## SrYAgSe₃ (C2/m, no. 12), neutral silver vacancy defect, simulation box of 36 atoms
rMS-RPBEl results
calculated widest DOS gap near the Fermi level E_F: 1.174 eV
calculated HOMO-LUMO gap: 0.000 eV

## YCuSe₂ (P2₁/c, no. 14)
AM05 results
calculated widest DOS gap near the Fermi level E_F: 0.847 eV
calculated HOMO-LUMO gap: 0.847 eV

## PdTe₂O₅ (C2/c, no. 15), neutral oxygen vacancy defect (site 1 of 3), simulation box of 32 atoms
HSE results
calculated widest DOS gap near the Fermi level E_F: 2.316 eV
calculated HOMO-LUMO gap: 2.316 eV

## strontium metatantalate (Pnma, no. 62), barium on the strontium site, site fraction 1/4
GW (G₀W₀@r2SCAN) results
calculated widest DOS gap near the Fermi level E_F: 4.848 eV
calculated HOMO-LUMO gap: 4.848 eV
observed: undoped SrTa2O6 (orthorhombic, Pnma): band gap 4.4 eV

## Mg3HgS4 (Pmn21)
vdW-DF-cx results
calculated widest DOS gap near the Fermi level E_F: 2.170 eV
calculated HOMO-LUMO gap: 2.170 eV

## CaPbHf2O6 (Imm2), La substituting for Ca, 1 in 4
r2SCAN+rVV10 results
calculated widest DOS gap near the Fermi level E_F: 3.751 eV
calculated HOMO-LUMO gap: 0.000 eV

## AlNbO4 (F-43m)
AM05 results
calculated widest DOS gap near the Fermi level E_F: 4.932 eV
calculated HOMO-LUMO gap: 4.932 eV

## Li4Cl3Br (Pm-3m), Pb substituting for Li (next to 6 Cl), 1 in 32
GGA-PBEsol results
calculated widest DOS gap near the Fermi level E_F: 4.507 eV
calculated HOMO-LUMO gap: 0.000 eV

## thortveitite-type In2Ge2O7 (C2/m), Y substituting for In, 1 in 6
GGA-PBEsol results
calculated widest DOS gap near the Fermi level E_F: 2.243 eV
calculated HOMO-LUMO gap: 2.243 eV
observed: undoped In2Ge2O7 (C2/m): band gap 4.43 eV

## HfSn₃SSe₇ (P3m1, no. 156), neutral selenium vacancy defect (site 4 of 7), simulation box of 36 atoms
HLE17 results
calculated widest DOS gap near the Fermi level E_F: 0.592 eV
calculated HOMO-LUMO gap: 0.592 eV

## Zr2SnPtSe8 (P3m1), neutral O interstitial, 36-atom cell
B3LYP results
calculated widest DOS gap near the Fermi level E_F: 0.936 eV
calculated HOMO-LUMO gap: 0.936 eV

## YScN₂ (P3̄m1, no. 164), phosphorus on the nitrogen site (next to 6 Y), site fraction 1/24
HSE results
calculated widest DOS gap near the Fermi level E_F: 0.578 eV
calculated HOMO-LUMO gap: 0.578 eV

## zircon (ZrSiO₄), chromium on the zirconium site, site fraction 1/6
DD-r2SCANH results
remark: doubtful
calculated widest DOS gap near the Fermi level E_F: 2.108 eV
observed: undoped ZrSiO4 (body-centred tetragonal, I41/amd): band gap 6.5 eV (approximate)

## magnesium orthovanadate (R3̄m, no. 166), niobium on the vanadium site, site fraction 1/4
r²SCAN results
calculated widest DOS gap near the Fermi level E_F: 3.645 eV
calculated HOMO-LUMO gap: 3.645 eV
observed: undoped Mg3V2O8 (Cmce): optical gap 3.85 eV (fundamental absorption boundary, optical absorption)

## clinopyroxene magnesium metagermanate, copper on the magnesium site (site 1 of 2), site fraction 1/8
HSE results
calculated widest DOS gap near the Fermi level E_F: 3.667 eV
calculated HOMO-LUMO gap: 3.667 eV
net μ_spin per cell: 1 μB
maximum site-projected spin moment: 0.802 μB
observed: undoped MgGeO3 (Pbca): optical gap 5.68 eV (polycrystal, 295 K, diffuse reflectance)

## Sn3GeO8 (Cm), neutral Sn vacancy (site 1 of 3), 36-atom cell
HSE results
calculated widest DOS gap near the Fermi level E_F: 1.044 eV
calculated HOMO-LUMO gap: 0.686 eV
net μ_spin per cell: 4 μB
maximum site-projected spin moment: 0.764 μB